Computed values

Compound  Space group  System  Method  Remark  Result  measured
germanium dioxide (GeO2)  P43212  -  PBE0  -  calculated minimum direct band gap 5.883 eV  GeO2 (rutile, P42/mnm): band gap = 4.68 eV (10 K, optical absorption)
Ga5AlP4As2  Cm  -  HSE06@PBE  -  calculated minimum direct band gap 2.165 eV  -
Ta2MoO8  Cmmm  -  PET-OMAD-S (machine-learned potential)  without LO-TO splitting  highest phonon wavenumber at q = 0 (without LO–TO splitting) 936 cm⁻¹  -
CoNi3Si8  C2/m  +2.4% [010]/[100] shear strain  MACE-MPA-0 (machine-learned potential)  -  total energy per atom referenced to zero strain 1.137 meV atom⁻¹; shear stress 1.140 GPa  -
BaSrHfTiO6  F-43m  (001) in-plane biaxial strain of -0.8%  PBEsol  -  volumetric mass density 6.973 g/cc; average nearest-neighbor distance ⟨dNN⟩ 2.143 Å; min. Sr–1NN distance 2.834 Å; maximum distance from Sr to its first-shell neighbors 2.852 Å; relative change in the (001) interplanar spacing 0.460 %  -
2H-gallium(II) sulfide  -  +3% (0001) biaxial strain, out-of-plane dimension fixed  PET-MAD-S 1.6+D3(BJ) (machine-learned potential)  without LO-TO splitting  highest phonon wavenumber at q = 0 (without LO–TO splitting) 347 cm⁻¹  unstrained GaS (β, P63/mmc): highest zone-centre phonon = 357.6 cm⁻¹ (298 K, A1g mode, Raman)
Ti4CrN5  R-3m  P = 6 GPa  PBE  -  magnetization M 0.2 μB/atom  -
MnFe5Ni6  P4/mmm  -3% biaxial strain in the (001) plane, other dimensions held  PBEsol  -  density of states N(E) averaged over approximately EF ± 0.4 eV 0.990 states/eV per atom; spin polarization near the Fermi level -1.40 %; largest local magnetic moment (spin contribution) 2.376 Bohr magnetons; mean in-plane stress (negative in compression) -15.51 GPa  -
YNbO4  P21/c  -0.5% biaxial strain in the (100) plane  PET-OMAD-S (machine-learned potential)  -  volume per atom 13 Å3/atom  unstrained YNbO4 (C2/c): volume = 12.22 Å³/atom (diffraction)
ZrTiN2  Pmmn  -  rSCAN  -  density of states N(E) averaged over approximately EF ± 0.2 eV 0.383 states/eV per atom  -
cubic double perovskite strontium chromium rhenium oxide  -  (111) in-plane biaxial strain of -2.4%  PBEsol  doubtful  magnetization M 0.1 μB/atom  Sr2CrReO6 (Fm-3m): saturation moment per atom = 0.129 μB (film, magnetometry)
Ta2TiNbO8  Imm2  in the unit cell of Ta2TiVO8  PBE  -  average nearest-neighbor distance ⟨dNN⟩ 1.964 Å; ⟨dNN⟩ (Nb site, 6-fold coordination) 2.082 Å  -
ScInO3  R3c  (0001) in-plane biaxial strain of -1.5%  PBE  -  volume per atom 12 Å3/atom  -
TaNbP2  Pmm2  Pmm2-type order, 12% pairs of dissimilar atoms  revPBE  doubtful: it includes the strain energy of another functional's geometry  energy per atom referenced to the Pmm2-ordered phase with 25% unlike pairs 0.509 meV atom⁻¹  -
NbVSe5  Cm  -  r²SCAN  -  magnetization M 0.1 μB/atom  -
In3PSb2  I-4m2  -  PBE+D3(BJ)  -  min. optical phonon freq. at Γ (imag. as negative) 33.44 cm⁻¹  -
FeCoPtNi  Pmmm  -  PBEsol  -  unit-cell edge length a 3.590 Å; length of lattice vector b 3.616 Å; c-axis length 3.695 Å; volumetric mass density 12.76 g/cc; average nearest-neighbor distance ⟨dNN⟩ 2.548 Å  -
FeCoNi2  F-43m  at 6 GPa  EAM (force field)  -  volume per atom 11 Å3/atom  -
SnSi3C2Ge2  Cm  (010) in-plane biaxial strain of -1%  PET-OMAD-S (machine-learned potential)  -  total energy per atom referenced to zero strain 0.892 meV atom⁻¹; mean in-plane stress (negative in compression) -1.632 GPa  -
Sn2Si2CGe3  R3m  at 3 GPa  r²SCAN  -  density of states N(E) averaged over approximately EF ± 0.2 eV 0.172 states/eV per atom  -
rhombohedral lanthanum aluminate  R-3c  (11-20) in-plane biaxial strain of +3%  mBJ  -  harmonic average of the effective mass of holes over crystal directions 1.496 mₑ  -
BiAs3Se2Te4  Imm2  -  PW91  doubtful: it includes the strain energy of another functional's geometry  E_form 0.1 eV per atom  -
calcite-type strontium carbonate  -  -  PET-MAD-S 1.6 (machine-learned potential)  -  volume per atom 14 Å3/atom  SrCO3 (Pnma): volume = 12.95 Å³/atom (diffraction)
Li2CuMn3O8  R3m  -  MACE-MPA-0 (machine-learned potential)  -  volume per atom 10 Å3/atom  -